DFT results

lanthanum chromium germanide LaCrGe$_{3}$ (P6$_{3}$/mmc), -1% biaxial strain in the (0001) plane; PW91; net spin moment 0.27 μB/atom [lab value: unstrained LaCrGe3 (hexagonal, P63/mmc): saturation moment per atom 0.24 μB (magnetization)]
manganese nickel nitride (Mn$_{3}$NiN) (P4/mmm), +1% uniaxial strain along [110]; PBEsol; net spin moment 0.92 μB/atom
intermetallic PdPtNi$_{2}$ (P2/m), on the lattice of CoPtNi2; PBE; net spin moment 0.49 μB/atom
LiNi$_{2}$P$_{2}$O$_{8}$ (P2$_{1}$/c); r2SCAN; net spin moment 0.23 μB/atom
LuCo4B4 (P42/nmc); PBE; net spin moment 0.00 μB/atom
strontium zinc iron oxide Sr$_{3}$ZnFe$_{2}$O$_{6}$ (P4/mmm); HSE06; net spin moment 0.66 μB/atom
Na3Fe2NiO6 (C2/m); r2SCAN; net spin moment 0.92 μB/atom
neodymium manganese oxide Nd$_{2}$MnO$_{4}$ (Fmmm), on the lattice of Nd2CoO4; HSE06; net spin moment 0.08 μB/atom
ZrFe6Ge6 (P6/mmm); PBEsol; net spin moment 0.60 μB/atom
intermetallic Fe$_{4}$PtNi$_{3}$ (C2/m), +2% biaxial strain in the (001) plane; vdW-DF-C09; net spin moment 1.61 μB/atom
Cd$_{2}$FeClBr$_{5}$ (P3m1), -2.25% biaxial strain in the (0001) plane; PBE+rVV10L; net spin moment 0.44 μB/atom
LuNi5 (P6/mmm), +1.2% biaxial strain in the (11-20) plane; WC; net spin moment 0.25 μB/atom